First-principles data

Task: estimate the HISS result for the (001) surface of BaTeS3 (Pnma) (16.5 Å film).
Answer: calculated smallest direct gap 3.265 eV

Q: What does HSE12s+SOC give for Sr5Se4Te (I4/m, no. 87)?
A: The calculated smallest direct gap is 3.082 eV.

Q: What does optB86b-vdW give for the (110) surface of Si2GeSn (Fmm2) (13.0 Å film, hydrogen-capped)?
A: The calculated smallest direct gap is 0.833 eV.

Experiment gives bulk LaBS3 (Pna21) a band gap of 2.9 eV (powder, diffuse reflectance).
Task: estimate the LDA result for the (100) surface of LaBS3 (P21/m) (15.1 Å film).
Answer: calculated smallest direct gap 1.570 eV

Task: estimate the LDA result for the In5PAs4 (100) surface (Imm2, no. 44) (8.5 Å thick film).
Answer: calculated smallest direct gap 0.816 eV

Q: What does PBEsol give for the (010) surface plane of MgCd2Hg2Te5 (magnesium cadmium mercury telluride) (Imm2, no. 44) (9.2 Å thick film)?
A: The calculated smallest direct gap is 1.129 eV.

Q: What does TASK give for a sheet of C2N2H5Cl (Cmc21) (2 layers)?
A: The calculated smallest direct gap is 5.331 eV.

Q: What does PBEsol give for Tl2HSBr (P2_1/m, no. 11)?
A: The calculated smallest direct gap is 1.610 eV.

Task: estimate the HSE06 result for the (100) surface plane of RbK2NbO4 (rubidium potassium niobium oxide) (I-42m, no. 121) (14.8 Å thick film).
Answer: calculated smallest direct gap 4.235 eV

Task: estimate the PBEsol result for the MgZn2S2Te (100) surface (Imm2, no. 44) (6.0 Å thick film).
Answer: calculated smallest direct gap 1.621 eV

Q: What does HSE06 give for the low-temperature orthorhombic sodium cyanide (001) surface (Pmmn, no. 59) (19.4 Å thick film)?
A: The calculated smallest direct gap is 6.076 eV.

Task: estimate the rev-vdW-DF2 result for a sheet of WMoS3Se (Pm) (2 layers).
Answer: calculated smallest direct gap 1.450 eV

As measured, MgZn2O3 (alloy, P63mc) has a band gap of 3.99 eV (film, optical transmission).
Task: estimate the LDA result for the (10-10) surface of MgZn2O3 (P-3m1) (10.4 Å film) (remark: doubtful: the gap is so narrow that the bands may be crossed or inverted).
Answer: calculated smallest direct gap 0.028 eV

Task: estimate the HISS result for the Cd5OS4 (100) surface (I-4m2, no. 119) (4.1 Å thick film) (remark: doubtful: the cells may differ in a second way, such as a distortion that only some of them made, so their differences needn't come from the stated change).
Answer: calculated smallest direct gap 2.946 eV

Q: What does PBEsol give for the BiAsSe (110) surface (Pnma, no. 62) (8.7 Å thick film)?
A: The calculated smallest direct gap is 0.797 eV.

Q: What does LDA give for a 2D slab of AlAsSiS (P3m1, no. 156) (N = 2 layers)?
A: The calculated smallest direct gap is 1.799 eV.

Task: estimate the HSE12 result for the Zn6S5Se (100) surface (C2, no. 5) (5.7 Å thick film).
Answer: calculated smallest direct gap 3.695 eV

Task: estimate the HSE06 result for CdHgSSe (P3m1).
Answer: calculated smallest direct gap 0.761 eV

Q: What does v2-sregTM give for a 2D slab of ScInSnF6 (scandium indium tin fluoride) (P3, no. 143) (N = 2 layers)?
A: The calculated smallest direct gap is 2.599 eV.

Task: estimate the HSE06 result for YSc4AlN6 (yttrium scandium aluminum nitride) (C2/m, no. 12) (remark: doubtful: the cell's symmetry or starting geometry may have kept it from a lower structure).
Answer: calculated smallest direct gap 1.284 eV

In the lab, BaCrO4 (Pnma) shows a band gap of 2.63 eV (powder, UV-visible diffuse reflectance).
Task: estimate the HSEsol result for hashemite (barium chromate).
Answer: calculated smallest direct gap 4.506 eV

Task: estimate the r2SCAN result for the (110) surface plane of Pb5SnS6 (lead tin sulfide) (P2/m, no. 10) (3.6 Å thick film).
Answer: calculated smallest direct gap 0.612 eV

Task: estimate the WC result for the (110) surface plane of Sr-Ca-Sn compound SrCaSn (F-43m, no. 216) (13.6 Å thick film).
Answer: calculated smallest direct gap 0.467 eV

Q: What does HSE06 give for ZrPbO4 (zirconium lead oxide) (I4_1/a, no. 88)?
A: The calculated smallest direct gap is 3.151 eV.